Simulation summary

rhombohedral ordered Mg0.25Cd0.25Zn0.5O in R3m, No. 160, -1.5% biaxial strain in the (0001) plane by PBE → hole mass (harmonic mean over directions) 0.579 m_e, energy relative to the unstrained cell 3.759 meV/atom, mean in-plane stress, positive in tension -2.975 GPa
orthorhombic ZrSrO3 in Imma, No. 74 by PBE → theoretical band gap 1.37 eV
orthorhombic ordered Sn1.5Ge2.5C in Imm2, No. 44, +3% biaxial strain in the (001) plane by PBE → energy relative to the unstrained cell 12.81 meV/atom, mean in-plane stress, positive in tension 3.045 GPa
tetragonal RuO2 in P4_2/mnm, No. 136, -1.2% biaxial strain in the (001) plane by GFN1-xTB (tight binding) → volume 10.4 Å³ per atom; vs lab value: unstrained RuO2 (P42/mnm): volume = 10.46 Å³/atom (diffraction)
Cu4In3GaO8 in P2/m, +3% uniaxial strain along [100], other dimensions held by LDA → theoretical band gap 0.15 eV
monoclinic ordered Cd0.5Mg0.25Zn0.25Te in C2, No. 5 by HSE06@PBE → theoretical band gap 1.82 eV
orthorhombic PdCo2RuSi8 in Pmmm, No. 47 by PBEsol → density of states within about 0.4 eV of the Fermi level 0.315 states/eV per atom
Cu2H2OS in Pm, -0.8% biaxial strain in the (001) plane by mBJ → theoretical smallest direct gap 0.883 eV
monoclinic ordered In0.25Ga0.5Al0.25As in Pm, No. 6, +2.4% uniaxial strain along [010], other dimensions held by PBEsol → energy relative to the unstrained cell 4.874 meV/atom, uniaxial stress, positive in tension 2.748 GPa
trigonal MnLi2N2 in P-3m1, No. 164 by LAK → largest spin moment on one atom 3.098 μB
rhombohedral Pb5C4Ge in R3m, No. 160 by r2SCAN+SOC → density of states within about 0.2 eV of the Fermi level 0.211 states/eV per atom
GaAlAs2 in P3m1 by PBE → formation energy -0.41 eV per atom